Calculated properties

DFT-PBEsol run on monoclinic Sb2O5 (C2/c) finished: formation energy = -1.30 eV/atom [expt.: formation enthalpy = -971.9 kJ/mol (298 K, Barin thermochemical tables)]
vdW-DF2 run on cementite (Fe3C) (Pnma) finished: formation energy = 0.20 eV/atom [expt.: formation enthalpy = 5.98 kcal/mol (orthorhombic, 298 K)]
BLYP run on rhombohedral CsGeCl3 (R3m) (remark: it relaxed far from the starting structure) finished: formation energy = -1.44 eV/atom
DFT-PBEsol run on rock-salt BaO (Fm-3m) finished: formation energy = -2.60 eV/atom [expt.: formation enthalpy = -554 kJ/mol (298 K)]
DFT-r2SCAN run on antifluorite Be2B finished: formation energy = 0.05 eV/atom [expt.: formation enthalpy = -0.241 eV/atom (298 K)]
DFT-PBEsol run on orthorhombic Ga2Sn2S5 (Pna2_1) finished: formation energy = -0.61 eV/atom
BEEF-vdW, with its ensemble's spread run on hexagonal Ti5Ge3 (P6_3/mcm) finished: formation energy = -0.66 eV/atom [expt.: formation enthalpy = -558.4 kJ/mol (powder, 298 K, Knudsen effusion mass spectrometry)]
optB88-vdW run on orthorhombic Cs2HgCl4 (Pnma) finished: formation energy = -1.65 eV/atom
BLYP run on Ba2GdInSe5 (Cmc21) finished: formation energy = -1.70 eV/atom
DFT-PBEsol run on hexagonal Ni2P (P-62m) finished: formation energy = -0.56 eV/atom [expt.: formation enthalpy = -44 kcal/mol, or -0.636 eV/atom (298 K)]
optB86b-vdW run on rhombohedral Cr2O3 (R-3c) finished: formation energy = -2.15 eV/atom [expt.: formation enthalpy = -1141 kJ/mol, or -2.365 eV/atom (trigonal)]
r2SCAN0 run on monoclinic Ba6SbB3S12 (P2_1/c) finished: formation energy = -1.71 eV/atom
r2SCAN-L run on WCl4 (C2/m) finished: formation energy = -1.03 eV/atom [expt.: formation enthalpy = -443.08 kJ/mol (298 K)]
PET-MAD (a learned potential that was trained on r2SCAN), at its own relaxed structure and not DFT's run on hexagonal Lu5Si3 (P6_3/mcm) finished: formation energy = -0.75 eV/atom
revPBE+D3 run on monoclinic Fe4Al13 finished: formation energy = -0.34 eV/atom
revTPSS run on Pd3P2S8 (P-3m1) finished: formation energy = -0.28 eV/atom
optB88-vdW run on monoclinic Pb3Bi(PO4)3 (Cc) finished: formation energy = -2.06 eV/atom
DFT-PBEsol run on cubic BAs (F-43m) finished: formation energy = -0.04 eV/atom
DFT (LDA) run on orthorhombic VAu2 (Cmcm) finished: formation energy = -0.02 eV/atom
HSE06+D3 run on Co2Si (Pnma) finished: formation energy = -0.32 eV/atom [expt.: formation enthalpy = -27.6 kcal/mol (Co2Si type, orthorhombic)]
PBE0 run on tetragonal Sr2ZnSn2OS6 (P-42_1m) finished: formation energy = -1.35 eV/atom
DFT-PBEsol run on hexagonal Fe2BP3O12 (P6_3/m) finished: formation energy = -2.01 eV/atom
r2SCAN+rVV10 run on triclinic NbI5 (P-1) finished: formation energy = -0.53 eV/atom [expt.: NbI5 (phase not stated): formation enthalpy = -268.6 kJ/mol (298 K)]
DFT-PBEsol run on CoP3 (Im-3) finished: formation energy = -0.62 eV/atom [expt.: formation enthalpy = -204.6 kJ/mol (298 K)]